First-principles data

GeSiN2O (P21) by PET-OMat-S (machine-learned potential) -> mean atomic volume 13.2 Å³/atom
monoclinic ordered Al<sub>0.4</sub>In<sub>0.4</sub>Ga<sub>0.2</sub>P<sub>0.6</sub>As<sub>0.4</sub> (Pm, #6) by MACE-MPA-0 (machine-learned potential) -> mean atomic volume 24.1 Å³/atom
orthorhombic Fe<sub>2</sub>Co<sub>2</sub>PtNi (Amm2, #38) by DFT (PBEsol) -> mean atomic volume 11.6 Å³/atom
Cs4As3Cl3 (Cm) by optB88-vdW -> mean atomic volume 40.4 Å³/atom
tetragonal Ba<sub>2</sub>Sr<sub>2</sub>Zr<sub>2</sub>SnPbO<sub>12</sub> (P-4m2, #115) by DFT (PBEsol) -> mean atomic volume 14.4 Å³/atom
monoclinic ordered WS<sub>1.5</sub>Se<sub>0.5</sub> (Cm, #8) by PBE+D3(BJ) -> mean atomic volume 18.0 Å³/atom
monoclinic YScTaNbO<sub>8</sub> (P2, #3) by MACE-MPA-0 (machine-learned potential) -> mean atomic volume 12.6 Å³/atom
rhombohedral ordered InP<sub>0.5</sub>As<sub>0.5</sub> (R-3m, #166) by r2SCAN meta-GGA -> mean atomic volume 21.9 Å³/atom
rhombohedral lithium osmate (R-3c, #167) by DFT (PBEsol) -> mean atomic volume 9.7 Å³/atom
cubic perovskite BiAlO<sub>3</sub> (Pm-3m, #221) by r2SCAN meta-GGA -> mean atomic volume 10.6 Å³/atom
monoclinic ordered CdS<sub>0.25</sub>Te<sub>0.75</sub> (Pm, #6) by DFT (PBEsol) -> mean atomic volume 31.6 Å³/atom
monoclinic ordered TiGe<sub>0.5</sub>Si<sub>1.5</sub> (C2, #5) by MACE-MPA-0 (machine-learned potential) -> mean atomic volume 14.5 Å³/atom
tetragonal CaNi<sub>2</sub>As<sub>2</sub> (I4/mmm, #139) by MACE-MPA-0 (machine-learned potential) -> mean atomic volume 16.6 Å³/atom
monoclinic YSc<sub>2</sub>AlN<sub>4</sub> (C2/m, #12) by MACE-MPA-0 (machine-learned potential) -> mean atomic volume 11.6 Å³/atom
monoclinic ordered Cd<sub>0.25</sub>Hg<sub>0.5</sub>Zn<sub>0.25</sub>S (Cm, #8) by Stillinger-Weber (force field) -> mean atomic volume 23.6 Å³/atom
monoclinic ordered ReMoS<sub>2.5</sub>Se<sub>1.5</sub> (Pm, #6) by PBE+D3(BJ) -> mean atomic volume 17.9 Å³/atom
moganite (silicon(IV) oxide) by DFT-LDA -> mean atomic volume 11.5 Å³/atom [lab value: volume = 12.67 Å³/atom (298 K, diffraction)]
orthorhombic Zr<sub>4</sub>CN (Cmmm, #65) by DFT (PBEsol) -> mean atomic volume 16.2 Å³/atom
In3Ga5Te2Se2S4 (P3m1) by r2SCAN+D3(BJ)-ATM -> mean atomic volume 26.3 Å³/atom
cubic KB<sub>3</sub>H<sub>3</sub> (Fm-3m, #225) by DFT (PBEsol) -> mean atomic volume 11.7 Å³/atom [lab value: volume = 12.33 Å³/atom (diffraction)]
rhombohedral SnSb<sub>2</sub>Te<sub>4</sub> (R-3m, #166) by DFT-LDA -> mean atomic volume 31.2 Å³/atom [lab value: volume = 31.94 Å³/atom (diffraction)]
orthorhombic Sb2Se3 (Pnma) by MACE-MPA-0+D3(BJ) (machine-learned potential) -> mean atomic volume 27.4 Å³/atom [lab value: volume = 26.92 Å³/atom (diffraction)]
monoclinic TiGeSi (C2/c, #15) by DFT (PBEsol) -> mean atomic volume 14.6 Å³/atom
triclinic In<sub>4</sub>NSbAs<sub>2</sub> (P1, #1) by DFT (PBE) -> mean atomic volume 27.8 Å³/atom
hexagonal ZrMoN<sub>2</sub> (P-6m2, #187) by DFT (PBE) -> mean atomic volume 12.8 Å³/atom
trigonal zinc tin nitride (P3m1, #156) by PET-OMat-S (machine-learned potential) -> mean atomic volume 14.0 Å³/atom
orthorhombic ordered Si<sub>0.5</sub>Ge<sub>0.5</sub>O<sub>2</sub> (Cmmm, #65) by rigid-ion Morse (force field) -> mean atomic volume 8.9 Å³/atom
V2MoRu (Fm-3m) by PET-OMat-S (machine-learned potential) -> mean atomic volume 14.0 Å³/atom
trigonal ScCuTe<sub>2</sub> (P3m1, #156) by MACE-MPA-0 (machine-learned potential) -> mean atomic volume 26.3 Å³/atom
monoclinic Sc<sub>3</sub>AlIn<sub>2</sub>N<sub>6</sub> (Cm, #8) by PET-MAD-S 1.6+D3(BJ) (machine-learned potential) -> mean atomic volume 11.1 Å³/atom
monoclinic Ni<sub>5</sub>Pd<sub>3</sub>Ag<sub>2</sub>Cu<sub>2</sub>In<sub>4</sub> (Cm, #8) by r2SCAN meta-GGA -> mean atomic volume 14.6 Å³/atom
rhombohedral CaHfO<sub>2</sub>F<sub>2</sub> (R3m, #160) by DFT (PBEsol) -> mean atomic volume 12.0 Å³/atom